DFT results

In₃Pd₂ (space group P3̄m1, no. 164) was studied in DFT-r2SCAN, where its plasma frequency along the a axis equals 6.2 eV and its ħω_p,c equals 4.9 eV.

Ti4MoIr3 (space group I4/mmm) was studied in PBEsol with spin–orbit coupling, where its unscreened plasma energy ħω_pl equals 3.6 eV, its Fermi-surface rms of the electron group velocity equals 0.35 ×10⁶ m/s, its total density of states at E_F (spin up + spin down) equals 0.57 per eV per atom, its total e–ph coupling constant equals 0.44, its transport electron-phonon coupling constant equals 0.46 and its phonon energy at 50% of the integrated transport EPC strength λ_tr equals 14 meV.

SnNi₃ (space group P6₃/mmc, no. 194) was studied in DFT-r2SCAN, where its plasma frequency along the a axis equals 3.4 eV and its ħω_p,c equals 5.2 eV.

omega-Hf was studied in DFT-r2SCAN, where its plasma frequency along the a axis equals 3.6 eV and its ħω_p,c equals 3.4 eV.

Within DFT-r2SCAN, Al₇Mg₆ (space group R3̄m, no. 166) is found to have an unscreened plasma energy ħω_pl of 6.5 eV, a Fermi-surface rms of the electron group velocity of 0.94 ×10⁶ m/s, a total density of states at E_F (spin up + spin down) of 0.36 per eV per atom, a total e–ph coupling constant of 0.39, a transport electron-phonon coupling constant of 0.37 and a phonon energy at 50% of the integrated transport EPC strength λ_tr of 23 meV.

gamma-BeCu was studied in DFT-r2SCAN, where its unscreened plasma energy ħω_pl equals 9.7 eV, its Fermi-surface rms of the electron group velocity equals 1.22 ×10⁶ m/s, its Allen–Dynes logarithmically averaged phonon energy equals 29 meV, its root-mean-square phonon energy ħω_2 weighted by electron–phonon coupling equals 39 meV, its λ⟨ω²⟩ equals 500 meV² and its phonon energy at which the cumulative electron-phonon coupling λ(ω) reaches half its total equals 22 meV.

Within DFT-r2SCAN, alpha-Bi₂Pd (space group C2/m, no. 12) is found to have an unscreened plasma energy ħω_pl of 4.8 eV, a Fermi-surface rms of the electron group velocity of 0.79 ×10⁶ m/s, a total density of states at E_F (spin up + spin down) of 0.37 per eV per atom, a total e–ph coupling constant of 0.57, a transport electron-phonon coupling constant of 0.58 and a phonon energy at 50% of the integrated transport EPC strength λ_tr of 7.4 meV. In the lab, Bi2Pd (C2/m) shows an electron–phonon coupling constant of 0.54 (alpha, monoclinic centrosymmetric, single crystal, by McMillan's formula, heat capacity with McMillan analysis).

CuGeAsTe (space group R3m, no. 160) was studied in PBEsol with spin–orbit coupling, where its unscreened plasma energy ħω_pl equals 2.7 eV, its Fermi-surface rms of the electron group velocity equals 0.49 ×10⁶ m/s, its total density of states at E_F (spin up + spin down) equals 0.28 per eV per atom, its total e–ph coupling constant equals 0.31, its transport electron-phonon coupling constant equals 0.35 and its phonon energy at 50% of the integrated transport EPC strength λ_tr equals 9.9 meV.